Calculated properties

[PET-MAD-S 1.6 (machine-learned potential)] rhombohedral MgCd3S2Se2 in R3m, +3% biaxial strain in the (0001) plane: energy relative to the unstrained cell = 14.10 meV/atom, mean in-plane stress, positive in tension = 3.480 GPa
[MS0] tetragonal AuAlS2 in I-42d: volume = 20.6 Å³ per atom
[HSE06] tetragonal AgAlSe2 in P-4m2, +3% biaxial strain in the (001) plane: computed band gap = 1.66 eV [observed: unstrained AgAlSe2 (I-42d): band gap 2.55 eV]
[PBEsol] MgZnNa4Si2Se8 in Amm2, at 2 GPa: volume = 25.2 Å³ per atom